First-principles data

1. Ni2MnFe in P4/mmm: PBE lattice parameter a 2.626 Å, c-axis lattice parameter 6.867 Å, crystal density 8.000 g/cc, mean NN distance 2.519 Å
2. Co2PtPd in Pmmm: PBEsol lattice parameter a 2.639 Å, lattice constant b 3.671 Å, c-axis lattice parameter 5.281 Å, crystal density 13.61 g/cc, mean NN distance 2.615 Å, minimum first-shell coordination distance d_min of Pd 2.624 Å
3. In2ScAlN4 in Pm, +1% biaxial strain in the (100) plane: PBEsol lattice parameter a 5.831 Å, lattice constant b 3.418 Å, c-axis lattice parameter 5.991 Å, crystal density 5.300 g/cc, mean NN distance 2.007 Å, minimum first-shell coordination distance d_min of Al 1.908 Å
4. TaWS2Se2 in P3m1, uniaxial strain ε = -0.75% along [11-20]: PBE+D3(BJ) lattice parameter a 3.288 Å, c-axis lattice parameter 12.36 Å, crystal density 8.457 g/cc, mean NN distance 2.476 Å, minimum first-shell coordination distance d_min of S 2.422 Å, maximum distance from S to its first-shell neighbors 2.453 Å
5. LiAu3 in I4/mmm, +2.25% (001) biaxial strain: PBE lattice parameter a 4.098 Å, c-axis lattice parameter 8.139 Å, crystal density 14.53 g/cc, mean NN distance 2.888 Å, minimum first-shell coordination distance d_min of Au 2.888 Å, maximum distance from Au to its first-shell neighbors 2.898 Å
6. rhombohedral BiFeO3 in R3c, +3% (0001) biaxial strain: PBE lattice parameter a 5.789 Å, c-axis lattice parameter 13.77 Å, crystal density 7.796 g/cc, mean NN distance 2.035 Å, minimum first-shell coordination distance d_min of Bi 2.287 Å, maximum distance from Bi to its first-shell neighbors 2.583 Å [experiment: unstrained BiFeO3 (R3c): density 8.4 g/cm³; unstrained BiFeO3 (R3c): a = 5.58, c = 13.872 Å (295 K, diffraction)]
7. Sn2S3Se in Cm, -1.2% (100) biaxial strain: PBE+D3(BJ) lattice parameter a 24.59 Å, lattice constant b 3.667 Å, c-axis lattice parameter 6.343 Å, crystal density 4.957 g/cc, mean NN distance 2.595 Å, minimum first-shell coordination distance d_min of Sn 2.570 Å
8. InGaSe2 in R3m: PBE+D3(BJ) lattice parameter a 3.894 Å, c-axis lattice parameter 24.34 Å, crystal density 5.338 g/cc, mean NN distance 2.570 Å, minimum first-shell coordination distance d_min of In 2.616 Å, maximum distance from In to its first-shell neighbors 2.628 Å
9. TiV3O8 in P2/m, +1% (001) biaxial strain: r2SCAN lattice parameter a 4.606 Å, lattice constant b 2.897 Å, c-axis lattice parameter 9.033 Å, crystal density 4.528 g/cc, mean NN distance 1.914 Å, minimum first-shell coordination distance d_min of O 1.886 Å
10. CdZnO2 in P1, Cm order with 58% unlike pairs: r2SCAN lattice parameter a 3.404 Å, lattice constant b 6.006 Å, c-axis lattice parameter 6.432 Å, crystal density 6.222 g/cc, mean NN distance 2.028 Å
11. NbRu2Al in P4/mmm: PBE lattice parameter a 3.114 Å, c-axis lattice parameter 6.099 Å, crystal density 9.040 g/cc, mean NN distance 2.669 Å, minimum first-shell coordination distance d_min of Nb 2.698 Å, maximum distance from Nb to its first-shell neighbors 2.698 Å
12. ZrWMo4N6 in P3m1, at 2 GPa: PBEsol lattice parameter a 2.858 Å, c-axis lattice parameter 17.13 Å, crystal density 10.18 g/cc, mean NN distance 2.159 Å, minimum first-shell coordination distance d_min of Mo 2.135 Å, maximum distance from Mo to its first-shell neighbors 2.196 Å
13. TaVO5 in Cmmm, pressure: 1.5 GPa: r2SCAN lattice parameter a 7.267 Å, lattice constant b 9.095 Å, c-axis lattice parameter 7.166 Å, crystal density 4.374 g/cc, mean NN distance 1.821 Å, minimum first-shell coordination distance d_min of O 1.772 Å
14. wolframite-type MgWO4 in P2/c: PBEsol lattice parameter a 4.689 Å, lattice constant b 5.682 Å, c-axis lattice parameter 4.933 Å, crystal density 6.877 g/cc, mean NN distance 1.882 Å, conventional unit-cell parameter β 90.58 deg [experiment: a = 4.689, b = 5.675, c = 4.928 Å (wolframite, powder x-ray diffraction, on the paper's own axes), density 6.89 g/cm³]
15. TlPbI3 in Pm-3m, pressure: 2 GPa: LDA lattice parameter a 5.905 Å, crystal density 6.390 g/cc, mean NN distance 3.197 Å, average distance from the Tl site to its 12 nearest neighbors 4.175 Å [experiment: TlPbI3 (Cmcm) at ambient pressure: density 6.6 g/cm³ (measured density)]
16. LaNiB2 in P41: PBE lattice parameter a 4.041 Å, c-axis lattice parameter 14.98 Å
17. Mo3ReS8 in Pmm2, uniaxial strain ε = +1% along [100]: PBE+D3(BJ) lattice parameter a 3.164 Å, lattice constant b 12.01 Å, c-axis lattice parameter 5.438 Å, crystal density 5.872 g/cc, mean NN distance 2.391 Å, minimum first-shell coordination distance d_min of Mo 2.398 Å
18. PtS2 in P-3m1, -1% (0001) biaxial strain: PBE+D3(BJ) lattice parameter a 3.543 Å, c-axis lattice parameter 4.751 Å, crystal density 8.333 g/cc, mean NN distance 2.385 Å, minimum first-shell coordination distance d_min of Pt 2.385 Å, maximum distance from Pt to its first-shell neighbors 2.385 Å [experiment: unstrained PtS2 (CdI2 type, P-3m1): a = 3.537 Å; unstrained PtS2 (hexagonal, P-3m1): density 7.66 g/cm³ (powder)]
19. Al3Ni2 in R-3m, +1% uniaxial strain along [0001]: PBE lattice parameter a 2.765 Å, c-axis lattice parameter 31.26 Å, crystal density 4.774 g/cc, mean NN distance 2.506 Å, minimum first-shell coordination distance d_min of Al 2.441 Å, maximum distance from Al to its first-shell neighbors 2.860 Å [experiment: unstrained Al3Ni2 (P-3m1): density 4.9 g/cm³]
20. Mo3Fe3Sn2 in Amm2, uniaxial strain ε = +2.4% along [001]: PBEsol lattice parameter a 4.431 Å, lattice constant b 5.470 Å, c-axis lattice parameter 10.10 Å, crystal density 9.397 g/cc, mean NN distance 2.594 Å, minimum first-shell coordination distance d_min of Sn 2.742 Å
21. ScAlNb2O8 in C222: r2SCAN lattice parameter a 5.469 Å, lattice constant b 9.846 Å, c-axis lattice parameter 5.481 Å, crystal density 4.340 g/cc, mean NN distance 1.947 Å
22. ScAlCO in R-3m: r2SCAN lattice parameter a 3.274 Å, c-axis lattice parameter 30.12 Å, crystal density 3.562 g/cc, mean NN distance 1.990 Å [experiment: a = 3.26, c = 30.116 Å (293 K, X-ray diffraction)]
23. Al4Te2SeS in P3m1, pressure: 2 GPa: PBE+D3(BJ) lattice parameter a 3.813 Å, c-axis lattice parameter 15.93 Å, crystal density 3.927 g/cc, mean NN distance 2.495 Å, minimum first-shell coordination distance d_min of Te 2.604 Å, maximum distance from Te to its first-shell neighbors 2.605 Å
24. GeSi2O6 in C222, +2.4% biaxial strain in the (100) plane: PBEsol lattice parameter a 5.023 Å, lattice constant b 9.266 Å, c-axis lattice parameter 5.805 Å, crystal density 2.763 g/cc, mean NN distance 1.638 Å, minimum first-shell coordination distance d_min of Ge 1.741 Å
25. Ce2BiO2 in I4/mmm: PBEsol lattice parameter a 3.974 Å, c-axis lattice parameter 12.77 Å, crystal density 8.584 g/cc, mean NN distance 2.542 Å, minimum first-shell coordination distance d_min of O 2.315 Å, maximum distance from O to its first-shell neighbors 2.315 Å [experiment: a = 4.034 Å (powder)]
26. Ga7AsSb6 in R3m: r2SCAN lattice parameter a 4.294 Å, c-axis lattice parameter 73.56 Å, crystal density 5.485 g/cc, mean NN distance 2.609 Å
27. 2H delafossite CuInO2, +1.2% (0001) biaxial strain: PBE lattice parameter a 3.400 Å, c-axis lattice parameter 11.56 Å, crystal density 6.037 g/cc, mean NN distance 1.939 Å, minimum first-shell coordination distance d_min of Cu 1.844 Å, maximum distance from Cu to its first-shell neighbors 1.844 Å
28. CdZn3O4 in Cm, +2% (100) biaxial strain: PBEsol lattice parameter a 21.80 Å, lattice constant b 3.368 Å, c-axis lattice parameter 5.913 Å, crystal density 5.916 g/cc, mean NN distance 2.003 Å, minimum first-shell coordination distance d_min of Cd 2.158 Å
29. Cs2S3 in Cmc21: PBEsol lattice parameter a 7.571 Å, lattice constant b 10.99 Å, c-axis lattice parameter 7.953 Å, crystal density 3.633 g/cc, mean NN distance 2.608 Å [experiment: a = 7.712, b = 10.939, c = 8.111 Å (diffraction, on the paper's own axes), density 3.47 g/cm³]
30. YSc2InN4 in P4mm: PBEsol lattice parameter a 3.264 Å, c-axis lattice parameter 9.288 Å, crystal density 5.868 g/cc, mean NN distance 2.223 Å, minimum first-shell coordination distance d_min of Y 2.314 Å, maximum distance from Y to its first-shell neighbors 2.424 Å
31. Sr3ZrHf2O9 in P4/mmm, +3% (001) biaxial strain: PBEsol lattice parameter a 4.237 Å, c-axis lattice parameter 12.20 Å, crystal density 6.482 g/cc, mean NN distance 2.247 Å, minimum first-shell coordination distance d_min of O 2.029 Å, maximum distance from O to its first-shell neighbors 2.119 Å
32. InGa3Se4 in P3m1, +2% biaxial strain in the (0001) plane: PBE+D3(BJ) lattice parameter a 3.913 Å, c-axis lattice parameter 15.85 Å, crystal density 5.057 g/cc, mean NN distance 2.532 Å, minimum first-shell coordination distance d_min of Ga 2.457 Å, maximum distance from Ga to its first-shell neighbors 2.617 Å